hcp Au, biaxially strained by -1.6% in the (11-20) plane; PBE; lowest zone-centre optic mode frequency (negative when imaginary) 39.06 cm-1
rhombohedral LiHTa2O6 (R3), at 5 gigapascals; PBE; average volume per atom 9.6 Å3/atom
orthorhombic GeTiCSn (Pmm2); PBEsol; density of states N(E) averaged over approximately EF ± 0.2 eV 0.588 states/eV per atom; Fermi-surface average of vF 3.865 10⁵ m/s
monoclinic MoLiP2O8 (P21/c), [100] axis strained uniaxially by -4.5%; PBE; maximum local spin moment 0.853 Bohr magnetons; energy relative to the unstrained structure 10.87 meV per atom; σ (uniaxial, tension positive) -5.641 GPa
rhombohedral Al3GaZnMgO8 (R3m), +1.6% (0001) biaxial strain, out-of-plane dimension fixed; PBEsol; mh* (harmonic average over directions) 1.944 mₑ; energy relative to the unstrained structure 6.621 meV per atom; ⟨σ∥⟩ (tension positive) 6.935 GPa
tetragonal AlIn2P2As (I-4m2); PBEsol; mh* (harmonic average over directions) 0.157 mₑ; arithmetic mean of the Voigt and Reuss shear moduli 33.46 GPa; polycrystalline Young's modulus (Hill) 86.40 GPa; C11 122.4 GPa; C12 32.18 GPa
monoclinic ordered In0.75Al0.25N (Cm), biaxially strained by +1.5% in the (001) plane; PBEsol; mh* (harmonic average over directions) 0.198 mₑ; energy relative to the unstrained structure 4.465 meV per atom; ⟨σ∥⟩ (tension positive) 3.379 GPa
WMo3S8 (P-6m2); PET-OMat-S+D3(BJ) (machine-learned potential); lowest zone-centre optic mode frequency (negative when imaginary) 17.55 cm-1
monoclinic Ni2PdPtSi4 (Pm), [010] axis strained uniaxially by +2.25%; PBEsol; density of states N(E) averaged over approximately EF ± 0.2 eV 0.232 states/eV per atom; energy relative to the unstrained structure 2.478 meV per atom; σ (uniaxial, tension positive) 2.851 GPa
rhombohedral Ta2CuHgO6 (R32); MACE-MPA-0 (machine-learned potential); arithmetic mean of the Voigt and Reuss shear moduli 50.48 GPa; polycrystalline Young's modulus (Hill) 134.7 GPa; C11 204.9 GPa; C12 74.24 GPa; C13 109.2 GPa; C33 238.8 GPa
tetragonal CoCl2 (I-42d); PBE (remark: not the ground state); average volume per atom 27.8 Å3/atom [experiment: CoCl2 (R-3m): volume 21.09 Å³/atom (diffraction)]
rhombohedral Al2GaInO6 (R3); revPBE; calculated direct gap Eg,dir 3.264 eV
tetragonal ordered Sn0.2Si0.3Ge0.5 (I-4m2); PBEsol; average volume per atom 23.9 Å3/atom
trigonal Al2NP (P3m1), biaxially strained by -0.75% in the (0001) plane; r2SCAN; energy relative to the unstrained structure 1.351 meV per atom; ⟨σ∥⟩ (tension positive) -1.953 GPa
tetragonal TiZrPbCaO6 (P4mm); PBEsol; mh* (harmonic average over directions) 0.807 mₑ
CsPbSnBr5 (Fmmm); LDA; average volume per atom 31.0 Å3/atom